{"formula": "ZnSe (zinc selenide)", "case": "under uniaxial strain of -1% in the [001] direction", "xc": "rSCAN", "hole mass (harmonic mean over directions) [m_e]": 0.278, "energy relative to the unstrained cell [meV/atom]": 0.378, "uniaxial stress, positive in tension [GPa]": -0.514, "expt.": "unstrained ZnSe (zincblende, F-43m): hole mass 0.6 m_e"}
{"formula": "NbMo3N4", "sg": "P-6m2", "xc": "MACE-MPA-0 (machine-learned potential)", "remark": "without LO-TO splitting", "top optical phonon [cm-1]": 609}
{"formula": "cubic Laves phase LaIr2", "xc": "PBEsol", "bulk modulus [GPa]": 196}
{"formula": "double perovskite cesium sodium yttrium chloride", "xc": "r²SCAN", "lattice constant a [Å]": 10.73, "density [g/cm³]": 3.171, "mean distance to the nearest neighbour [Å]": 2.872, "expt.": "a = 10.732 Å (elpasolite (cubic K2NaAlF6 type), powder X-ray diffraction)"}
{"formula": "hcp Li", "sg": "P63/mmc", "case": "+3% uniaxial strain along [0001], other dimensions held", "xc": "revPBE+D3(BJ)", "density of states within about 0.2 eV of the Fermi level [states/eV per atom]": 0.458, "mean Fermi velocity [10⁵ m/s]": 7.822, "Drude plasma energy (mean over directions) [eV]": 6.834, "Drude plasma energy (in the basal plane) [eV]": 6.941, "Drude plasma energy (along c) [eV]": 6.615, "resistivity times mean free path, ρλ (mean over directions) [10⁻¹⁶ Ω m²]": 8.875, "expt.": "unstrained Li (Im-3m): plasma energy 6.4 eV (Drude fit to optical data)"}
{"formula": "ZnSiN2 (zinc silicon nitride)", "sg": "P3m1, no. 156", "case": "+2% (0001) biaxial strain", "xc": "GW (G0W0 from PBE)", "calculated smallest direct gap [eV]": 1.748}
{"formula": "antifluorite lithium selenide", "case": "under 2 GPa", "xc": "PBEsol", "remark": "without LO-TO splitting", "top optical phonon [cm-1]": 377}
{"formula": "HfZr2C3", "sg": "P-3m1, no. 164", "xc": "PBE", "volume [Å³/atom]": 13}